Within HSE06, the (11-20) surface of Ca2Zn2SiGe (P-6m2) (4.2 Å film) is found to have a calculated E$_{g}$ (direct) of 0.407 eV.
Within N12-SX, a (100) film of BaCuSF (about 8 Å thick, with Br for the outermost F) is found to have a calculated E$_{g}$ (direct) of 2.736 eV.
Within HSEsol, the (11-20) facet of rhombohedral In$_{3}$Ga$_{2}$PSb$_{4}$ (R3m) (4.4 Å film) is found to have a calculated E$_{g}$ (direct) of 1.939 eV.
The (010) surface of CdZn4Te5 (Cm) (4.3 Å film) was studied in sX-LDA, where its calculated E$_{g}$ (direct) equals 2.802 eV.
Within HSE06, the (010) facet of monoclinic Cd$_{3}$HgS$_{3}$Se (Cm) (6.3 Å film) is found to have a calculated E$_{g}$ (direct) of 2.595 eV.
The (110) facet of cubic Cs$_{3}$CoH$_{6}$ (Fm-3m) (12.4 Å film) was studied in HSE06, where its calculated E$_{g}$ (direct) equals 2.762 eV.
A 2D sheet of trigonal Mg$_{2}$Al$_{2}$Se$_{5}$ (P-3m1) (1 layer) was studied in HSE12s, where its calculated E$_{g}$ (direct) equals 2.386 eV.
The (010) facet of orthorhombic SnSi$_{3}$ (Imm2) (13.2 Å film, hydrogen-capped) was studied in r2SCAN+rVV10, where its calculated E$_{g}$ (direct) equals 0.499 eV.
The (010) facet of orthorhombic CsNa$_{2}$F$_{3}$ (Immm) (6.9 Å film) was studied in LDA, where its calculated E$_{g}$ (direct) equals 4.609 eV.
The (010) facet of orthorhombic Ag$_{2}$TlAsS$_{4}$ (I222) (10.2 Å film) was studied in HISS, where its calculated E$_{g}$ (direct) equals 2.615 eV.
Within r2SCAN, the (001) facet of monoclinic GaVO$_{4}$ (gallium vanadate) (C2/m) (18.6 Å film) is found to have a calculated E$_{g}$ (direct) of 2.459 eV.
Within HSE06+D3, a 2D sheet of monoclinic TeSe$_{2}$ (C2/m) (1 layer) is found to have a calculated E$_{g}$ (direct) of 2.494 eV and a m$_{h}$* (harmonic average over directions) of 0.458 m_0.
Within LDA, monoclinic HPbOI (C2/m) is found to have a calculated E$_{g}$ (direct) of 2.101 eV.
Within HSE06, the (100) facet of tetragonal Mg$_{2}$AuGaSe$_{4}$ (I-42m) (14.8 Å film) is found to have a calculated E$_{g}$ (direct) of 2.172 eV.
Experiment gives bulk BaZrN2 (P4/nmm) a smallest direct gap of 1.99 eV (298 K, diffuse reflectance). The (100) facet of tetragonal BaZrN$_{2}$ (P4/nmm) (8.3 Å film) was studied in HSE12s, where its calculated E$_{g}$ (direct) equals 2.267 eV.
Within r2SCAN, the (11-20) facet of rhombohedral ScIn$_{2}$AlN$_{4}$ (R3m) (6.3 Å film) (remark: doubtful: the gap is so narrow that the bands may be crossed or inverted) is found to have a calculated E$_{g}$ (direct) of 0.036 eV.
Within HSE06, the (010) facet of orthorhombic Pb$_{2}$SnS$_{3}$ (Pmmn) (6.2 Å film) is found to have a calculated E$_{g}$ (direct) of 1.376 eV.
A 2D sheet of monoclinic BiInTe$_{3}$ (P2$_{1}$/m) (2 layers) was studied in r2SCAN+D3(BJ), where its calculated E$_{g}$ (direct) equals 0.745 eV.
Within HSE06, the (11-20) face of F6 Na2 Th1 (P-31m) (d_slab = 11.3 Å) is found to have a calculated E$_{g}$ (direct) of 8.186 eV.
Within PBEsol, the (100) surface of AgTaO3 (P4/mbm) (8.3 Å film) is found to have a calculated E$_{g}$ (direct) of 1.733 eV.
The (100) facet of monoclinic RbLiZnO$_{2}$ (C2/m) (14.3 Å film) was studied in HSE03, where its calculated E$_{g}$ (direct) equals 2.593 eV.
Within HSE06, the (100) facet of orthorhombic BeCdSe$_{2}$ (Pmn2$_{1}$) (5.8 Å film) is found to have a calculated E$_{g}$ (direct) of 3.062 eV.
Within HSE06, the (010) facet of monoclinic Y$_{2}$Se$_{3}$ (yttrium(III) selenide) (C2/c) (18.0 Å film) is found to have a calculated E$_{g}$ (direct) of 2.393 eV.
double perovskite LiLa$_{2}$NbO$_{6}$ was studied in HSE06, where its calculated E$_{g}$ (direct) equals 5.232 eV.
Within HSE06, the (001) facet of monoclinic Li$_{3}$Ba$_{2}$NbN$_{4}$ (C2/c) (14.3 Å film) is found to have a calculated E$_{g}$ (direct) of 2.365 eV.
Within HSE06, the (11-20) facet of trigonal SrCaZn$_{2}$Si$_{2}$ (P-3m1) (10.5 Å film) is found to have a calculated E$_{g}$ (direct) of 0.452 eV.
The (100) facet of orthorhombic Al$_{2}$PAs (Pmn2$_{1}$) (3.9 Å film) was studied in LDA, where its calculated E$_{g}$ (direct) equals 2.122 eV.
monoclinic AlNbO$_{4}$ (aluminum niobate) (C2/c) was studied in r2SCAN, where its calculated E$_{g}$ (direct) equals 3.311 eV.
A (11-20) film of Ba4CaTe5 (about 10 Å thick ({110} on the underlying cubic axes), with Pb for the outermost Ba) was studied in HSE06, where its calculated E$_{g}$ (direct) equals 1.458 eV.
In the lab, bulk CdCl2 (R-3m) shows a band gap of 6.4 eV (single crystal, near-normal-incidence reflectance). A sheet of CdCl2 (R-3m) (2 layers) was studied in r2SCAN+D3(BJ), where its calculated E$_{g}$ (direct) equals 4.455 eV.
The (100) facet of tetragonal CdSn$_{4}$Se$_{5}$ (I4/m) (18.6 Å film) was studied in HSE06 (remark: doubtful: the cells may differ in a second way, such as a distortion that only some of them made, so their differences needn't come from the stated change), where its calculated E$_{g}$ (direct) equals 1.314 eV.
Within HISS, a 2D sheet of monoclinic In$_{2}$GaTeSe$_{2}$ (Cm) (1 layer) is found to have a calculated E$_{g}$ (direct) of 2.509 eV.